LDA+SOC predicts that alpha-sodium monouranate (shear strain of +4.5% between the [100] and [010] directions) has a calculated band gap of 1.57 eV.
HSE06+D3(BJ) gives NbSiSe [P4/nmm] (+0.8% biaxial strain in the (001) plane) a calculated band gap of 0.00 eV.
PBEsol0 gives SnGeSc4Se8 [R3m] a calculated band gap of 2.09 eV.
TM gives Cr4Al11 [P-1] (+3.6% strain along the [100] axis, no transverse cell relaxation) a calculated band gap of 0.00 eV.
PBEsol gives Sn5SiC4 [Cm] (at 4 GPa) a calculated band gap of 0.00 eV.
rev-vdW-DF2 predicts that TiZr3S4Se4 [P3m1] (-0.5% uniaxial strain along [1-100]) (remark: doubtful: the gap is so narrow that the bands may be crossed or inverted) has a calculated band gap of 0.05 eV.
rVV10 predicts that ZrSnSSe3 [Cm] (+0.8% biaxial strain in the (100) plane) has a calculated band gap of 0.00 eV.
DD-r2SCANH predicts that SiSeO [P31] has a calculated band gap of 4.50 eV.
r2SCAN predicts that B20 RuGe [P213] has a calculated band gap of 0.18 eV. Experimentally, it has a band gap of 0.15 eV (B20 cubic, ceramic, electrical resistivity).
HSE06 gives Ga3Al2AsNP3 [C2221] (+1.5% equibiaxial strain in (001)) a calculated band gap of 1.84 eV.
PBEsol gives BaScSnF [P4/nmm] a calculated band gap of 0.34 eV.
HSE06 predicts that KNaCu2TeSe [P-3m1] has a calculated band gap of 0.86 eV.
LDA predicts that HfZrTa2NbC5 [Imm2] (+1.5% equibiaxial strain in (001)) has a calculated band gap of 0.00 eV.
PBEsol predicts that Co2AgCu [R-3m] (spins up-up-down-down) has a calculated band gap of 0.00 eV.
r2SCAN predicts that In5GaTe8 [I-4] has a calculated band gap of 0.00 eV.
PBEsol gives MgCdHg2Se4 [I-42m] ((110)-plane biaxial strain: +3%, cell clamped out of plane) a calculated band gap of 0.00 eV.
PBEsol gives Al7PBi2Sb4 [R3m] a calculated band gap of 0.00 eV.
PBEsol predicts that Fe3PtPdNi7 [Fmmm] has a calculated band gap of 0.00 eV.
LDA gives Li3TaSe4 [I-42m] a calculated band gap of 2.23 eV.
HSE06 gives Ag2CuPS4 [Fmm2] a calculated band gap of 2.09 eV.
HSE06+D3(BJ) predicts that Al2Ga2Se3Te3 [P2/m] has a calculated band gap of 0.00 eV.
HSE06 gives CuTa2O6 [P42/mnm] a calculated band gap of 2.91 eV. Measurements on CuTa2O6 (phase not stated) find a band gap of 2.4 eV (approximate).
HSE06 predicts that BaSb3 [P21/c] has a calculated band gap of 0.89 eV.
HSE06 gives Li2MgI4 [Cmmm] a calculated band gap of 4.40 eV.
vdW-DF2 predicts that Zr3S4Te2 [P3m1] has a calculated band gap of 0.00 eV.
HSE06 gives Ga3Al2P2Sb3 [I-4m2] a calculated band gap of 0.91 eV.
r2SCAN gives CuNi4Al5 [P3m1] (at 2 GPa) a calculated band gap of 0.00 eV.
r2SCAN+rVV10 predicts that K4Ta3NbO12 [Im-3m] (+1% equibiaxial strain in (111)) has a calculated band gap of 2.32 eV.
WC gives Al3B3N3SbP2 [P31m] (+1.5% equibiaxial strain in (0001)) a calculated band gap of 0.48 eV.
LDA predicts that ZrPdNiAl [P-6m2] has a calculated band gap of 0.00 eV.
GLLB-SC gives MgCdSeTe [R3m] (+1% biaxial strain in the (10-10) plane) a calculated band gap of 2.07 eV.
HSE06 predicts that La4Ge2SSe [Imma] (Imma order with 46% unlike pairs) has a calculated band gap of 0.00 eV.